Computed values

| crystal | space group | system | theory | remark | result | experiment |
|---|---|---|---|---|---|---|
| NiPd2PtSi4 | #6 | biaxial ε∥ = -1.5%, (001) plane | DFT-PBEsol | - | calculated band gap 0.00 eV | - |
| GaAl2P3 | I-4m2 | - | GFN1-xTB (tight binding) | - | incompressibility 67 GPa | - |
| yttrium orthoaluminate | #148 | biaxial ε∥ = +0.5%, (0001) plane | DFT-PBEsol | - | strain perpendicular to the (0001) plane -0.372 % | - |
| Cu2Ni | #225 | - | DFT (LDA) | - | average volume per atom 12.5 Å³/atom | - |
| L12 AuPd3 | Pm-3m | - | PW91 | - | lowest optical phonon frequency at Γ (imaginary shown as negative) 110.6 cm⁻¹ | - |
| Ge2SSe | - | atomically thin sheet, uniaxial ΔL/L0 = +1% along the in-plane direction orthogonal to a shortest lattice vector | DFT-PBEsol | - | E_vac − E_CBM 3.42 eV | - |
| GeSi3O8 | C2 | -2.4% biaxial strain in the (100) plane | DFT-PBEsol | - | E_strained − E_unstrained 3.009 meV per atom; mean in-plane stress σ∥ (positive = tensile) -1.000 GPa | - |
| HfSi3Ti2 | #65 | under 8 GPa | DFT-r2SCAN | doubtful | density of electronic states g(E) within roughly 0.2 eV on either side of the Fermi level 0.464 states/eV per atom | - |
| Sb2SiZn | #160 | with the lattice vectors of ZnSiBi2 | revPBE | - | density of electronic states g(E) within roughly 0.2 eV on either side of the Fermi level 0.250 states/eV per atom; average Fermi velocity 3.925 10⁵ m/s | - |
| monoclinic lanthanum tantalate | - | ε_[010] = +0.5%, uniaxial | PET-OMAD-S (machine-learned potential) | - | average volume per atom 14.4 Å³/atom | unstrained LaTaO4 (P21/c): volume = 13.59 Å³/atom (diffraction) |
| SiGe | Cm | +3% uniaxial strain along [100] | DFT-PBEsol | - | average volume per atom 23.5 Å³/atom | - |
| Hg4InSr2Tl | #166 | ε_[0001] = -1.2%, uniaxial | DFT-PBE | - | average volume per atom 28.6 Å³/atom | - |
| HfSi2O6 | C2 | -0.8% biaxial strain in the (001) plane | PET-OMAD-S (machine-learned potential) | - | E_strained − E_unstrained 0.311 meV per atom; mean in-plane stress σ∥ (positive = tensile) -0.420 GPa | - |
| AsClMn2 | #187 | - | DFT-HSE06 | - | calculated band gap 1.52 eV | - |
| AsNb3P3Ta | #25 | ε_[100] = +0.75%, uniaxial | RPBE | doubtful | density of electronic states g(E) within roughly 0.2 eV on either side of the Fermi level 0.111 states/eV per atom | - |
| CuLiS | #194 | biaxial ε∥ = +1%, (0001) plane | PET-OMat-S+D3(BJ) (machine-learned potential) | - | average volume per atom 13.7 Å³/atom | - |
| silver | - | - | WC | - | density of electronic states g(E) within roughly 0.2 eV on either side of the Fermi level 0.276 states/eV per atom; average Fermi velocity 13.84 10⁵ m/s; direction-averaged Drude plasma frequency 8.945 eV; (ρλ)_avg over directions 8.703 10⁻¹⁶ Ω m² | plasma energy = 9 eV (approximate, Drude plasma energy) |
| Hf2Si3C5 | R3m | - | DFT (LDA) | - | average volume per atom 12.1 Å³/atom | - |
| PbAsO3 | Fm-3m | at 4 GPa | DFT-PBEsol | - | lowest optical phonon frequency at Γ (imaginary shown as negative) -131.3 cm⁻¹ | - |
| GeNi6Ru2Si3 | #6 | - | DFT-PBEsol | - | E_f -0.50 eV per atom | - |
| Cs6Se6SnZn | #8 | - | PET-OMat-S+D3(BJ) (machine-learned potential) | without LO-TO splitting | highest phonon wavenumber at q = 0 (without LO–TO splitting) 237 cm⁻¹ | - |
| AgCl6K2W | #225 | - | DFT-PBEsol | - | E_f -1.03 eV per atom | - |
| AsCa2Rb2Sb | #99 | biaxial ε∥ = +1%, (001) plane | MACE-MPA-0 (machine-learned potential) | without LO-TO splitting | highest phonon wavenumber at q = 0 (without LO–TO splitting) 186 cm⁻¹ | - |
| PbGe7 | Amm2 | - | PET-MAD-S 1.6 (machine-learned potential) | without LO-TO splitting | highest phonon wavenumber at q = 0 (without LO–TO splitting) 270 cm⁻¹ | - |
| HgZn3S3Se | P3m1 | - | DFT-PBE | - | incompressibility 60 GPa | - |
| C2Ge2HfSi3 | #156 | - | DFT-PBE | doubtful: it includes the strain energy of another functional's geometry | E_f 0.16 eV per atom | - |
| PbO | - | sheet | DFT-PBE | - | IP 4.51 eV | - |
| Sb4Se5S | - | sheet, +1.6% uniaxial strain in its plane, at right angles to a shortest lattice vector, other dimensions held | DFT-PBEsol | - | IP 5.68 eV | - |
| Ca3Hf3Al2C2 | P-4m2 | - | RPBE | - | average volume per atom 21.1 Å³/atom | - |
| MoN2Nb | #187 | under 5 GPa | DFT-PBEsol | - | lattice constant a 2.877 angstrom; unit-cell edge length c 5.651 angstrom; density 8.889 g/cc; average nearest-neighbor distance 2.172 angstrom; distance from niobium to the closest atom in its first coordination shell 2.199 angstrom; longest center-to-vertex distance in the Nb coordination polyhedron 2.199 angstrom | - |
| MoGeSi | I4mm | +2.4% biaxial strain in the (001) plane | PET-OMat-S (machine-learned potential) | - | E_strained − E_unstrained 20.31 meV per atom; mean in-plane stress σ∥ (positive = tensile) 9.092 GPa | - |
| S7TeZn8 | #156 | - | DFT-PBEsol | - | lattice constant a 3.850 angstrom; unit-cell edge length c 25.22 angstrom; density 4.488 g/cc; average nearest-neighbor distance 2.335 angstrom; distance from zinc to the closest atom in its first coordination shell 2.291 angstrom; longest center-to-vertex distance in the Zn coordination polyhedron 2.611 angstrom | - |